{"formula": "MnGeP2", "sg": "I-42d", "xc": "DFT (r2SCAN)", "volume [Å³ per atom]": 20.6}
{"formula": "D022 titanium trialuminide", "sg": "#139", "xc": "PET-MAD (a learned potential that was trained on r2SCAN), at its own relaxed structure and not DFT's", "volume [Å³ per atom]": 15.6}
{"formula": "Ba6Al4B14O33", "sg": "#2", "xc": "BLYP", "volume [Å³ per atom]": 13.4, "experiment": "volume 12.44 Å³/atom (290 K, diffraction)"}
{"formula": "alpha-selenium dioxide", "xc": "rVV10", "volume [Å³ per atom]": 15.2, "experiment": "volume 14.75 Å³/atom (286 K, diffraction)"}
{"formula": "NiGd", "sg": "#63", "xc": "PBE0", "volume [Å³ per atom]": 20.6, "experiment": "volume 20.66 Å³/atom (diffraction)"}
{"formula": "skutterudite iridium triantimonide", "xc": "r2SCANh", "volume [Å³ per atom]": 25.1, "experiment": "volume 24.73 Å³/atom (diffraction)"}
{"formula": "demicheleite-(Br) (bismuth sulfobromide)", "sg": "#62", "xc": "r2SCAN+rVV10", "volume [Å³ per atom]": 27.4, "experiment": "volume 26.00 Å³/atom (diffraction)"}
{"formula": "monoclinic HfO2", "sg": "P21/c", "xc": "r2SCAN+D4", "volume [Å³ per atom]": 11.5, "experiment": "volume 11.53 Å³/atom (diffraction)"}
{"formula": "palladium silicide (Pd2Si)", "sg": "#189", "xc": "BEEF-vdW", "volume [Å³ per atom]": 14.6, "experiment": "volume 13.94 Å³/atom (diffraction)"}
{"formula": "tungsten oxytetrafluoride (WOF4)", "sg": "#2", "xc": "DFT (PBEsol)", "remark": "it relaxed far from the starting structure", "volume [Å³ per atom]": 18.8, "experiment": "WOF4 (C2/m): volume 14.86 Å³/atom (diffraction)"}
{"formula": "NiSc", "sg": "#221", "xc": "hybrid DFT (HSE06)", "volume [Å³ per atom]": 15.7, "experiment": "volume 15.94 Å³/atom (diffraction)"}
{"formula": "RbH3Se2O6", "sg": "#19", "xc": "BLYP", "volume [Å³ per atom]": 16.4, "experiment": "volume 13.84 Å³/atom (diffraction)"}